Calculated properties

tetragonal Mg2AsH [P4/mmm], Se(As) center, 1 in 8
functional: PET-MAD-S 1.6 (machine-learned potential)
substitutional energy: -0.87 eV

rhombohedral Bi7SbTe12 [R3m]
functional: PBE+D3(BJ)
average volume per atom: 33.3 Å³/atom

orthorhombic PtSn4(110) [Ccce], 5.6 Å film
functional: r2SCAN meta-GGA
near-Fermi-level density of states (DOS, window half-width ≈ 0.2 eV): 0.370 states/eV per atom

rock-salt VO [Fm-3m], Sn(V) center, 1 in 16
functional: DFT (PBEsol)
near-Fermi-level density of states (DOS, window half-width ≈ 0.4 eV): 0.617 states/eV per atom
electron spin polarization in an energy window around E_F: 2.42 %
net spin magnetic moment per cell: 2.191 μ_B
highest spin magnetic moment among all atomic sites: 1.991 μ_B

trigonal Pt2Se3Te [P3m1], Fe(Pt) center (next to 3 Se and 3 Te), 12.5% Fe
functional: DFT-LDA
near-Fermi-level density of states (DOS, window half-width ≈ 0.4 eV): 0.611 states/eV per atom
electron spin polarization in an energy window around E_F: -3.32 %
net spin magnetic moment per cell: 0.502 μ_B
highest spin magnetic moment among all atomic sites: 0.769 μ_B

GeP, neutral V(Ge) center (site 2 of 3) in a sheet, 36-atom cell, Ge-rich
functional: DFT (PBEsol)
remark: doubtful: it includes the strain energy of another functional's geometry
formation energy E_f: 4.04 eV

orthorhombic MgSiAs2 [Pna21]
functional: DFT (PBEsol)
calculated bandgap: 1.31 eV
lab value: MgSiAs2 (I-42d): optical gap 1.83 eV (at an unstated temperature)

orthorhombic Al3PAs2 [Imm2]
functional: MACE-MPA-0 (machine-learned potential)
lowest optical-branch frequency at the BZ center (negative for an imaginary mode): 103.4 cm^-1

In2AlGaAs3Sb [Pm], Zn substituting for Al, 1 in 4
functional: r2SCAN+rVV10
remark: doubtful: it includes the strain energy of another functional's geometry
substitutional energy: 0.63 eV

orthorhombic Ga3As2Sb(100) [Imm2], 6.2 Å film
functional: PBE0@PBE
calculated bandgap: 1.36 eV

ZrSnSe2S2, sheet
functional: DFT (PBE)
electron work function: 5.85 eV

TiO2 [P6222], (10-11) surface, 3.9 Å film
functional: HSE06 hybrid DFT
calculated bandgap: 4.27 eV
lab value: bulk TiO2 (anatase, I41/amd): band gap 3.2 eV (bulk)

covellite CuS [P63/mmc], N substituting for S (4-fold site), 16.7% N
functional: LAK
near-Fermi-level density of states (DOS, window half-width ≈ 0.4 eV): 0.359 states/eV per atom

In2SeS [R3m], sheet, 4 layers
functional: HSE06@PBE
remark: doubtful
IP: 5.67 eV

rhombohedral RuNi [R-3m]
functional: r2SCAN meta-GGA
a-axis length: 2.601 angstrom
c lattice constant: 12.50 angstrom

cubic K2TaNbO6 [Fm-3m], neutral V(O) center, 30-atom cell
functional: BLYP
remark: doubtful: the moment doesn't fit the electron count, so bands are partly filled on this k-mesh
net spin magnetic moment per cell: 0.601 μ_B
highest spin magnetic moment among all atomic sites: 0.253 μ_B

trigonal Sr2H3I [P-3m1], neutral Cu(i) center, 24-atom cell
functional: r2SCAN+D3(BJ)
remark: doubtful: the moment doesn't fit the electron count, so bands are partly filled on this k-mesh
net spin magnetic moment per cell: 0.759 μ_B
highest spin magnetic moment among all atomic sites: 0.075 μ_B

monoclinic Bi2Sb2S3Te3 [C2/m]
functional: optB88-vdW
average volume per atom: 31.3 Å³/atom

tetragonal NbCrN [P4/nmm], Mn(Cr) center, 1 in 8
functional: DFT (PBE)
remark: doubtful
a-axis length: 3.023 angstrom
c lattice constant: 7.352 angstrom
mean nearest-neighbor distance d_NN of the dopant site: 1.982 angstrom
volumetric strain based on volume per atom: -0.287 %

Na2LiNi3O6 [P-1]
functional: DFT (PBE)
near-Fermi-level density of states (DOS, window half-width ≈ 0.4 eV): 0.325 states/eV per atom
electron spin polarization in an energy window around E_F: 81.85 %
highest spin magnetic moment among all atomic sites: 0.779 μ_B

rhombohedral GeSi7 [R3], Sb(Ge) center, 1 in 4
functional: rSCAN
remark: doubtful: it includes the strain energy of another functional's geometry
substitutional energy: 0.61 eV

LiTi3Se6 [P-3m1], neutral Ti vacancy (site 1 of 2), 30-atom cell, from the pure elements
functional: PET-OMAD-S (machine-learned potential)
remark: doubtful: it includes the strain energy of another functional's geometry
formation energy E_f: 4.59 eV

tetragonal CoNi2Cu2(110) [I4/mmm], 7.0 Å film
functional: optB88-vdW
remark: doubtful: it includes the strain energy of another functional's geometry
surface energy σ: 2.39 J m-2

orthorhombic TiRuIr2O8 [Pmmm], neutral V(Ir) center (site 1 of 2), 24-atom cell, from the pure elements
functional: PET-OMat-S (machine-learned potential)
formation energy E_f: 2.88 eV